Simulation summary

Crystal & Symmetry & Case & Method & Refractive index at 589 nm with excitons & measured \\
\hline
BeNa2I3Br & Cm, monoclinic & - & HSE06+BSE & 2.042 & - \\
Ra2LaSbO6 & R-3, rhombohedral & uniaxial ε_[11-20] = +1.5%, ε_⊥ = 0 & HSE06+BSE & 2.131 & - \\
lithium metaborate (LiBO2) & I-42d, tetragonal & - & HSE06+BSE & 1.715 & - \\
ScGaAl2O6 & R3m, rhombohedral & - & G0W0+BSE & 1.859 & - \\
4H-zinc sulphide & - & pressurized to 7.5 GPa & G0W0+BSE & 2.477 & ZnS (phase not stated) at ambient pressure: refractive index 2.26 (below the gap) \\
ZnHfO3 & R3c & - & HSE06+BSE & 2.094 & - \\
spinel magnesium orthosilicate & - & - & HSE06+BSE & 1.765 & Mg2SiO4 (forsterite): refractive index 1.67 (at 589 nm, single value for birefringent crystal) \\
cubic K2LiAlH6 & - & pressurized to 3 GPa & QSGW+BSE & 1.837 & - \\
SrPbHf2O6 & Imm2 & - & HSE06+BSE & 2.397 & - \\
Al6N5P & P31m, trigonal & (0001) plane strained biaxially by +1.2% & HSE06+BSE & 2.442 & - \\
ScAlN2 & P3m1, trigonal & ε_biax = -2.4% in the (0001) plane, all other strains zero & HSE06+BSE & 2.496 & - \\
Zn2InGa3O8 & R-3m & - & G0W0+BSE & 2.008 & - \\
2H-SiC & P63mc & +1.2% uniaxial strain along [1-100] & G0W0+BSE & 2.725 & unstrained SiC (2H, P63mc): refractive index 2.6686 (at 500 nm) \\
rock-salt magnesium selenide & Fm-3m, cubic & - & HSE06+BSE & 2.788 & refractive index 2.44 (rock salt, at 589 nm) \\
Ca3ZnO4 & Cmmm & -1.6% uniaxial strain along [001] & HSE06+BSE & 2.097 & - \\
MgZn2WN4 & I-42m, tetragonal & - & HSE06+BSE & 2.568 & - \\
barium orthogermanate (Ba2GeO4) & Ama2, orthorhombic & lattice parameters set to Sr2GeO4 values & HSE06+BSE & 1.980 & unstrained Ba2GeO4 (orthorhombic, Pnma): refractive index 1.87 (at 589 nm, greatest principal value) \\
ScInAl2O6 & P-3m1, trigonal & - & HSE06+BSE & 1.965 & - \\
aluminum nitride (AlN) & R3m, rhombohedral & under uniaxial strain of +1.6% in the [0001] direction & HSE06+BSE & 2.177 & unstrained AlN (P63mc): refractive index 2.15 (infrared) \\
beta-yttrium pyrosilicate & - & ε_biax = +1.5% in the (100) plane, all other strains zero & HSE06+BSE & 1.846 & unstrained Y2Si2O7 (phase not stated): refractive index 1.744 (at 589 nm, greatest principal value) \\
chalcopyrite magnesium silicon nitride & - & (001) plane strained biaxially by +1% & HSE06+BSE & 2.160 & - \\
MgGa2SnO6 & R3, rhombohedral & - & HSE06+BSE & 2.042 & - \\
BaGaH5 & P2_1, monoclinic & - & G0W0+BSE & 2.064 & - \\
LaCuS2 & P3m1 & at 2 GPa & HSE06+BSE & 3.257 & - \\
BaZrO3 & I4/mcm & +1.5% biaxial strain in the (001) plane & HSE06+BSE & 2.238 & - \\
SrHOI & P63mc & at 6 GPa & HSE06+BSE & 2.069 & - \\
bismuth niobate (BiNbO4) & C2/c, monoclinic & - & HSE06+BSE & 2.632 & - \\
scheelite zirconium germanate & - & ε_biax = +1.5% in the (001) plane, all other strains zero & HSE06+BSE & 2.208 & - \\
zinc silicon nitride (ZnSiN2) & I-42d, tetragonal & - & G0W0+BSE & 2.289 & ZnSiN2 (Pna21): refractive index 2.179 (film, at 676.4 nm, in the basal plane, TE min guided mode, assumed to be n_x) \\
spinel zinc gallate & - & under uniaxial strain of +3% in the [110] direction & HSE06+BSE & 1.977 & unstrained ZnGa2O4 (Fd-3m): refractive index 1.91 (spectroscopic ellipsometry) \\
Ga3AlN4 & Amm2 & - & HSE06+BSE & 2.389 & - \\
CN & Pnnm, orthorhombic & (010) plane strained biaxially by -1.5% & HSE06+BSE & 2.283 & CN (Pbca): refractive index 1.462 (film, at 670 nm, 100 K, two-laser interferometry) \\